We ran HSE06 on the (11-20) surface plane of ordered In0.5Ga0.5As in R-3m (slab thickness = 3.9 Å) (remark: doubtful: it includes the strain energy of another functional's geometry) and found that its surface energy is 0.3 J/m2.

When Sr3BiO6 in R-3 is calculated with TASK, the density of states within about 0.4 eV of the Fermi level is 1.123 states/eV per atom.

We ran HSE06 on neutral H_i in YIr3 in C2/m (36-site supercell) and found that its density of states within about 0.4 eV of the Fermi level is 0.604 states/eV per atom.

We ran LDA on ZnGa2Po2Te2 in C2 (remark: doubtful: it includes the strain energy of another functional's geometry) and found that its formation energy is -0.2 eV/atom.

We ran LAK on the (010) surface plane of SrTlO2Br in P2_1/m (slab thickness = 8.7 Å) and found that its ionization potential is 5.9 eV.

We ran evGW0@r2SCAN on ZnTe in P6_422 and found that its calculated widest gap near the Fermi level is 1.380 eV and its calculated gap between filled and empty levels is 1.380 eV. As measured, ZnTe (F-43m) has a band gap of 2.3 eV (bulk).

When Ta_Ca in CaAl2O4 in P2_1/m (on 1 of 4 sublattice sites) is calculated with DD-RSH-CAM, the calculated widest gap near the Fermi level is 4.500 eV, the calculated gap between filled and empty levels is 2.625 eV, the net spin moment of the cell is 1 μB and the largest spin moment on one atom is 0.681 μB.

When Li2TlICl2 in I-42m is calculated with MACE-MPA-0 (machine-learned potential), the highest zone-centre vibration of the computed cell is 351.4 cm⁻¹ and the energy of mixing from Li2TlI3 and Li2TlCl3 in the P-4m2 structure is -2.989 meV/atom.

When the (110) surface of Fe5Pt2PdNi2 in Pmmm (6.4 Å film) is calculated with PBEsol, the surface energy is 2.1 J/m2.

We ran PET-OMAD-S+D3(BJ) (machine-learned potential) on RhTeBr in C2/m (remark: doubtful: it relaxed to a cell whose proportions differ from the given one's by over 8%; without LO-TO splitting) and found that its highest zone-center phonon is 253 cm-1.

We ran OFR2 on Fe3Pt in R-3m and found that its density of states within about 0.4 eV of the Fermi level is 0.675 states/eV per atom, its spin polarisation near the Fermi level is -50.29 % and its largest spin moment on one atom is 2.818 μB. Experiment gives Fe3Pt (Pm-3m) an ordered moment of 2.7 μB (for Fe).

When LiAg4Cu in Amm2 is calculated with PBEsol, the density of states within about 0.4 eV of the Fermi level is 0.291 states/eV per atom.

When a nanosheet of ordered Hf0.6Zr0.4S1.6Te0.4 in Cm (1 layer thick) is calculated with HSE06+D3, the calculated band gap is 0.6 eV.

When the (101) surface of AmOCl in P4/nmm (13.6 Å film) is calculated with r²SCAN (remark: doubtful), the work function is 4.3 eV.

When the (11-20) surface of LaRhP in P63/mmc (4.1 Å film) is calculated with PBEsol, the surface energy is 1.5 J/m2.

We ran HSE06 on ordered YAgTe0.25Se1.75 in P3m1 and found that its calculated band gap is 1.8 eV.

We ran HSE06 on the (110) surface of MgHfZrAg in P4mm (8.9 Å film) and found that its calculated band gap is 0.0 eV.

When neutral Cu_i in Pb6STe5 in P-1 (24-site supercell) is calculated with mBJ, the calculated widest gap near the Fermi level is 1.016 eV and the calculated gap between filled and empty levels is 0.000 eV.

When neutral Vac_Nb (site 1 of 2) in TaNb2MoCo12 in I4mm (32-atom supercell, referenced to the pure elements) is calculated with PBEsol, the formation energy is 4.3 eV.

When a neutral Si vacancy (site 4 of 6) in SnSi6 in C2/m (42-atom cell) is calculated with PBEsol (remark: doubtful), the net spin moment of the cell is 0.232 μB and the largest spin moment on one atom is 0.016 μB.

We ran PBEsol on the (100) surface plane of SrCuPtGe2 in I-4m2 (slab thickness = 10.7 Å) and found that its work function is 3.9 eV.

We ran r²SCAN on the (100) surface plane of ordered In0.6Ga0.4P in I-4m2 (slab thickness = 6.0 Å) and found that its electron affinity is 4.7 eV.

We ran HSE06 on Hf2Au2In in P4_2/mnm (remark: doubtful: it includes the strain energy of another functional's geometry) and found that its formation energy is -0.5 eV/atom.

When As_S (site 3 of 5) in ordered Mg0.125Zn0.875S0.625Se0.375 in Cm (on 1 of 10 sublattice sites) is calculated with r²SCAN, the substitution energy is 2.4 eV.

We ran r2SCAN+D3(BJ)+SOC on the (110) surface plane of MgTiIrGa in F-43m (slab thickness = 19.7 Å) (remark: doubtful: it includes the strain energy of another functional's geometry) and found that its surface energy is 2.2 J/m2.

We ran HSE06+D3 on TiSn4S2Se8 in P3m1 and found that its calculated widest gap near the Fermi level is 0.784 eV and its calculated gap between filled and empty levels is 0.784 eV.

When a nanosheet of CaMgSbI in R-3m (1 layer thick) is calculated with rMS-RPBEl, the ionization potential is 5.1 eV.

When neutral Vac_Ga in ordered Ga0.2Al0.8N in Cm (50-site supercell) is calculated with r2SCAN50 (remark: doubtful), the calculated widest gap near the Fermi level is 3.615 eV.

When Ti2Ni in Cmcm is calculated with r²SCAN, the volume is 15 Å³/atom. Experiment gives Ti2Ni (Fd-3m) a volume of 15.11 Å³/atom (diffraction).

When CaC2-III in C2/m is calculated with HSE06, the lattice constant a is 7.199 Å, the lattice constant b is 3.834 Å and the lattice constant c is 7.378 Å. As measured, it has a = 7.226, b = 3.853, c = 7.376 Å (X-ray powder diffraction refinement, on the paper's own axes).

When Rh2PdZn3 in P4/mmm is calculated with PBEsol, the volume is 13 Å³/atom.

When a neutral Ge vacancy (next to 4 Ta, 4 V and 1 Zr) in ZrTaV2Ge2 in P4mm (24-atom cell) is calculated with r²SCAN, the density of states within about 0.4 eV of the Fermi level is 0.577 states/eV per atom.